DFT results

[r2SCAN+D4] BaZnCl4 (barium zinc chloride) (space group No. 60), (0 0 1)-oriented surface, 3.4 Å thick layer: conduction band minimum below the vacuum level = 2.27 eV
[HSE06] LaBiO3 (space group Pnma), (100) surface, 12.9 Å film: conduction band minimum below the vacuum level = 2.55 eV
[TM] Cd2HgSeTe2 (space group No. 36), (0 1 0)-oriented surface, 3.9 Å thick layer: conduction band minimum below the vacuum level = 3.75 eV
[r2SCAN+D3(BJ)-ATM] AsSe2, 2D sheet: conduction band minimum below the vacuum level = 4.09 eV
[r2SCAN] double perovskite Ca2AlNbO6, (0 1 0)-oriented surface, 8.1 Å thick layer: conduction band minimum below the vacuum level = 3.00 eV
[r2SCAN+D3(BJ)-ATM] YGe2NbO6 (space group No. 38), (0 1 0)-oriented surface, 12.4 Å thick layer: conduction band minimum below the vacuum level = 3.09 eV
[PBEsol] LiSn3BiTe5 (lithium tin bismuth telluride) (space group No. 160), (11-20)-oriented surface, 4.4 Å thick layer: conduction band minimum below the vacuum level = 3.77 eV
[HLE16] scheelite-type LuPO4, (0 0 1)-oriented surface, 11.0 Å thick layer: conduction band minimum below the vacuum level = 2.85 eV
[HSE06] Si (space group P21/m), (010) surface, 7.7 Å film, hydrogen-capped: conduction band minimum below the vacuum level = 2.83 eV
[r2SCAN] KSnH (potassium tin hydride) (space group No. 40), (1 0 0)-oriented surface, 14.0 Å thick layer: conduction band minimum below the vacuum level = 2.82 eV
[PBEsol] Na2CdTiO4 (sodium cadmium titanium oxide) (space group No. 82), (1 0 0)-oriented surface, 7.6 Å thick layer: conduction band minimum below the vacuum level = 3.56 eV
[r2SCAN] Cd3HgS3Se (space group Cm), (010) surface, 6.3 Å film: conduction band minimum below the vacuum level = 4.06 eV
[WC] SrV2O6 (strontium vanadium oxide) (space group No. 12), (1 1 0)-oriented surface, 13.4 Å thick layer: conduction band minimum below the vacuum level = 4.15 eV
[HSE06] Li2O (lithium oxide) (space group No. 136), (1 0 0)-oriented surface, 10.7 Å thick layer: conduction band minimum below the vacuum level = 0.82 eV
[optB86b-vdW] SrPtPoO6 (space group No. 149), (11-20)-oriented surface, 10.8 Å thick layer: conduction band minimum below the vacuum level = 5.58 eV
[HISS] Ga2Se3 (space group C2/m), sheet, 2 layers: conduction band minimum below the vacuum level = 3.62 eV
[PBEsol] Hg2SnSiAs4 (space group No. 82), (1 0 0)-oriented surface, 15.0 Å thick layer: conduction band minimum below the vacuum level = 4.27 eV
[PBEsol] MgBe2P2 (magnesium beryllium phosphide) (space group No. 164), (11-20)-oriented surface, 5.4 Å thick layer: conduction band minimum below the vacuum level = 4.62 eV
[r2SCAN] In2Ga4Te5Se, neutral gallium antisite on the indium site (next to 1 Ga, 2 Se and 1 Te) in a sheet, 36-atom simulation cell (remark: doubtful): conduction band minimum below the vacuum level = 3.57 eV
[PBEsol+D3(BJ)] MgZn4S4Te (space group No. 160), (11-20)-oriented surface, 5.9 Å thick layer: conduction band minimum below the vacuum level = 3.02 eV
[EV93] Rb2NiS2 (rubidium nickel sulfide) (space group No. 71), (0 1 0)-oriented surface, 10.7 Å thick layer: conduction band minimum below the vacuum level = 3.04 eV
[HSE06] PbSn2Te3 (lead tin telluride) (space group No. 71), (0 1 0)-oriented surface, 15.9 Å thick layer: conduction band minimum below the vacuum level = 3.61 eV
[HSEsol] CsTiSeS2 (space group No. 2), (1 1 0)-oriented surface, 10.3 Å thick layer: conduction band minimum below the vacuum level = 3.42 eV
[PBEsol] GeS (space group R3m), (11-20) surface, 7.5 Å film: conduction band minimum below the vacuum level = 4.02 eV [measured: GeS (Pnma): electron affinity = 4.11 eV (photoemission ionisation energy minus band gap)]